We ran DFT (r2SCAN) on magnesium scandium zirconium oxide (MgSc₂ZrO₆) [Ibca] and found that its E_f is -3.6 eV/atom.

We ran DFT (r2SCAN) on GePoO4 [I41/amd] and found that its E_f is -1.4 eV/atom.

We ran r2SCAN+rVV10 on Pd₉Hf₃K₂As₃P₄ [P6̄] and found that its E_f is -0.8 eV/atom.

We ran DFT (r2SCAN) on MgCu4P2 [R-3m] and found that its E_f is -0.2 eV/atom.

When AlBPN [R3m] is calculated with r2SCAN+rVV10, the E_f is -0.9 eV/atom.

When intermetallic NiPd₄Al [Cmmm] is calculated with DFT (r2SCAN), the E_f is -0.4 eV/atom.

We ran hybrid DFT (HSE06) on TaTiRhMg₂O₈ [C2] and found that its E_f is -2.6 eV/atom.

We ran DFT (r2SCAN) on SnGe4Si3 [P-43m] and found that its E_f is 0.1 eV/atom.

We ran r2SCAN+U on MoTeO₆ [P2/c] and found that its E_f is -1.5 eV/atom.

When rhodium gallium antimonide (Rh₃GaSb) [Pnma] is calculated with DFT (r2SCAN), the E_f is -0.4 eV/atom.

When hollandite TiO2 [I4/m] is calculated with DFT (r2SCAN), the E_f is -3.3 eV/atom. In experiments on TiO2 (rutile, P42/mnm), the formation enthalpy is -944 kJ/mol (298 K).

When magnesium nickel tantalum oxide (Mg₂Ni₂Ta₂O₉) [Pbcn] is calculated with r2SCAN+U, the E_f is -2.7 eV/atom.

When intermetallic V₂Mn₇Rh₂Ir₈ [Immm] is calculated with DFT (r2SCAN), the E_f is -0.5 eV/atom.

We ran DFT (r2SCAN) on BeGeAs₂ [I4̄2d] and found that its E_f is -0.2 eV/atom.

When intermetallic Co₃Ni₄Ga₅ [P3m1] is calculated with DFT (r2SCAN), the E_f is -0.2 eV/atom.

We ran HSEsol on Sn₇In₃₂SeS₃₂ [R3] and found that its E_f is -0.6 eV/atom.

We ran rev-vdW-DF2 on L-SbOF and found that its E_f is -1.9 eV/atom.

When NiRhBi4 [P2/m] is calculated with DFT (r2SCAN), the E_f is -0.1 eV/atom.

When bismuth gallium fluoride (BiGaF₈) [C2/m] is calculated with HSE06+D3, the E_f is -2.1 eV/atom.

When barium bismuth indium selenide (Ba₂BiInSe₅) [Cmc2₁] is calculated with r2SCAN+rVV10, the E_f is -1.5 eV/atom.

When hafnium ruthenium germanide (Hf₂RuGe₂) [Cmmm] is calculated with DFT (r2SCAN), the E_f is -0.4 eV/atom.

We ran DFT (r2SCAN) on CsHf2N3 [I4/mmm] and found that its E_f is -1.4 eV/atom.

We ran DFT (LDA) on LaOs [P63/mmc] and found that its E_f is 0.0 eV/atom.

When intermetallic TmLu₃Al₈ [R3m] is calculated with DFT-PBEsol, the E_f is -0.5 eV/atom.

We ran DFT (r2SCAN) on Tl₁₄HgAu₂₆NiAs₄P₂₄ [Pm] and found that its E_f is -0.2 eV/atom.

When TiNi₂Si₂O₈ [Pc] is calculated with r2SCAN+U, the E_f is -2.5 eV/atom.

We ran DFT (r2SCAN) on Y₃SiN₄F [I4/mcm] and found that its E_f is -2.1 eV/atom.

We ran hybrid DFT (HSE06) on GeS₂ [I4̄2d] and found that its E_f is -0.4 eV/atom. When GeS2 (P21/c) is measured, the formation enthalpy is -125 kJ/mol (at 298 K, by fluorine bomb calorimetry).

We ran DFT (r2SCAN) on intermetallic LiSc₃Al₂ [Fd3̄m] and found that its E_f is -0.3 eV/atom.

We ran DFT (r2SCAN) on wurtzite-derived CdGeN₂ and found that its E_f is -0.1 eV/atom.

We ran DFT (r2SCAN) on cesium lithium aluminum arsenide (Cs₂LiAlAs₂) [Ibam] and found that its E_f is -0.8 eV/atom.

When LiClO4 [Pnma] is calculated with DFT (r2SCAN), the E_f is -0.6 eV/atom. When it is measured, the formation enthalpy is -380 kJ/mol (at 298 K, by solution calorimetry).